Computed values

compound	space group	system	method	calculated band gap [eV]	expt.
CoNi₂GeAl₂	P4mm	-2.4% uniaxial strain parallel to [110]	PBE	0.00	-
InAl2Bi3	P3m1	-	WC	0.00	-
Sb₂OTe₂	-	2D form, biaxial strain ε∥ = +1.5%	HSE06@PBE	1.63	-
elpasolite BiNaCs₂F₆	-	-	HSE06	6.47	-
LaYAl₂O₆ (lanthanum yttrium aluminum oxide)	R32	(0001) biaxial strain, ε∥ = -1.5%, ε⊥ = 0	HSE06@PBE	6.56	-
wurtzite AlP	P63mc	-	HSE06@PBE	2.69	AlP (sphalerite, F-43m): band gap = 2.5 eV (298 K)
wurtzite GaP	-	(0001) biaxial strain, ε∥ = -1.5%, ε⊥ = 0	HSE06@PBE	2.11	GaP (P63mc): band gap = 2.19 eV (nanostructure, film, 10 K, photoluminescence excitation)
Hf4SeS3Te4	-	sheet, +2% biaxial strain in its plane	PBEsol	0.00	-
CdZn3O4	P3m1	-	PBE+D3	0.19	CdZn3O4 (alloy, P63mc): band gap = 2.46 eV (film, near-band-edge luminescence)
CuZn3O4	P3m1	-	PBE	0.00	-
ordered Ga₁.₅Al₀.₅O₃	Cm	-2.4% uniaxial strain parallel to [010]	PBE	2.56	Ga1.5Al0.5O3 (alloy, monoclinic beta, C2/m): band gap = 5.15 eV (film, XPS energy loss onset)
cubic GeTe	Fm3̄m	-	PBE0	1.14	GeTe (amorphous): optical gap = 0.7 eV (298 K, Tauc gap)
Co-Ga compound CoGa₃	P4₂/mnm	+2% uniaxial strain parallel to [100]	PW91	0.00	unstrained CoGa3 (tetragonal, P42/mnm): band gap = 0 eV (a metal, no gap)
ZnAl6SnN8	Pm	-1.5% uniaxial strain along [010]	HSE06@PBE	3.54	-
CrNiSe2	P-3m1	at 7.5 GPa	HSE06	0.00	-
ordered Ge₁.₅Si₁.₅N₄	C2	in the Zr₃Si₃N₈ lattice	HSE06@PBE	2.60	-
MoSi7C8	R3m	+1% uniaxial strain along [0001]	r2SCAN	0.00	-
PtNiSi₂ (platinum nickel silicide)	Pmc2₁	-	SCAN	0.00	-
rhombohedral perovskite AlBiO₃	-	biaxial ε∥ = +2%, (0001) plane	PBE0@PBE	4.86	-
Sc2GaN3	Immm	-	GW (G₀W₀@PBE)	1.88	-
TiReTe4	P-6m2	at 0.5 GPa	HSEsol	0.00	-
ZnCo₆GeC₂	P4/mmm	-	PBEsol	0.00	-
TiCs₂Br₃I₃	R3m	in the Cs₂ZrBr₃I₃ lattice	WC	0.97	-
cubic In₂Ge₂O₇	-	-	PBE	1.07	In2Ge2O7 (C2/m): band gap = 4.43 eV